HSE06+D3 run on rhombohedral GaInZnO4 (R3m) finished: atomic volume = 11.4 Å^3/atom
r²SCAN run on BaBiO3 (Pm-3m) finished: atomic volume = 16.7 Å^3/atom [observed: BaBiO3 (C2/m): volume 16.42 Å³/atom (diffraction)]
r2SCAN+rVV10 run on orthorhombic In3CuCa (Pnma) finished: atomic volume = 22.6 Å^3/atom
r²SCAN run on tetragonal TiGaSbO6 (P4_2nm) finished: atomic volume = 10.7 Å^3/atom
GGA-PBEsol run on tetragonal Os2Ta (I4_1/amd) finished: atomic volume = 15.1 Å^3/atom
r2SCAN+U+rVV10 run on hexagonal Mo2K3Cl9 (P6_3/m) finished: atomic volume = 26.5 Å^3/atom [observed: volume 25.91 Å³/atom (diffraction)]
r²SCAN run on trigonal Fe2Sr3TeO9 (P-3m1) finished: atomic volume = 12.3 Å^3/atom
r2SCAN+rVV10 run on tetragonal Ag2RaGeS4 (I-42m) finished: atomic volume = 24.0 Å^3/atom
r2SCAN+rVV10 run on chalcopyrite GaAgTe2 finished: atomic volume = 30.1 Å^3/atom [observed: volume 29.51 Å³/atom (diffraction)]
r2SCAN+rVV10 run on orthorhombic In3AgBa6 (Amm2) finished: atomic volume = 42.5 Å^3/atom
r2SCAN+rVV10 run on alpha-SnO finished: atomic volume = 16.9 Å^3/atom [observed: volume 17.46 Å³/atom (diffraction)]
HSEsol run on monoclinic SnRh8K7Rb16Cl48 (Cm) finished: atomic volume = 32.0 Å^3/atom
r2SCAN+rVV10 run on tetragonal Zn3Mg2SeS4 (I-4m2) finished: atomic volume = 21.2 Å^3/atom
r²SCAN run on hexagonal Al3MgY5 (P6_3/mcm) finished: atomic volume = 25.8 Å^3/atom
r2SCAN+rVV10 run on orthorhombic Hf2Sr3O7 (Pbcn) finished: atomic volume = 14.4 Å^3/atom
r²SCAN run on rhombohedral PdBa3NaO6 (R-3c) finished: atomic volume = 15.9 Å^3/atom
r²SCAN run on monoclinic Ta12ScGd3O36 (Cm) finished: atomic volume = 12.4 Å^3/atom
r²SCAN run on tetragonal Mn2YGeSi (I4mm) finished: atomic volume = 17.4 Å^3/atom
r²SCAN run on Ba3ZnO4 (R-3c) finished: atomic volume = 18.6 Å^3/atom
r²SCAN run on orthorhombic NiZr3 (Cmcm) finished: atomic volume = 19.9 Å^3/atom
r²SCAN run on orthorhombic NiFeSi (Pnma) finished: atomic volume = 11.4 Å^3/atom
r2SCAN+rVV10 run on Na2ZnSnO4 (Pc) finished: atomic volume = 14.3 Å^3/atom
r²SCAN run on tetragonal Mo3Ta3N4 (P4mm) finished: atomic volume = 11.6 Å^3/atom
r2SCAN+rVV10 run on rhombohedral Th3AsN3 (R3m) finished: atomic volume = 19.4 Å^3/atom
r²SCAN run on hexagonal Al13La16 (P-62m) finished: atomic volume = 28.3 Å^3/atom [observed: volume 28.16 Å³/atom (diffraction)]
HSE06+D3 run on tetragonal Al2GeTe (I-42d) finished: atomic volume = 25.7 Å^3/atom
r²SCAN run on monoclinic RuW3Ta6 (P2_1/m) finished: atomic volume = 16.8 Å^3/atom
r²SCAN run on monoclinic Pd2Th3Ge4 (C2/m) finished: atomic volume = 22.0 Å^3/atom
r²SCAN run on orthorhombic Cu4Ba3As4 (Immm) finished: atomic volume = 22.0 Å^3/atom
r²SCAN run on rhombohedral La4Te3S (R-3m) finished: atomic volume = 31.9 Å^3/atom
r²SCAN run on orthorhombic NbTi3C4 (Cmmm) finished: atomic volume = 10.4 Å^3/atom
r²SCAN run on wurtzite-derived Mg2SbN3 (Cmc2_1) finished: atomic volume = 13.5 Å^3/atom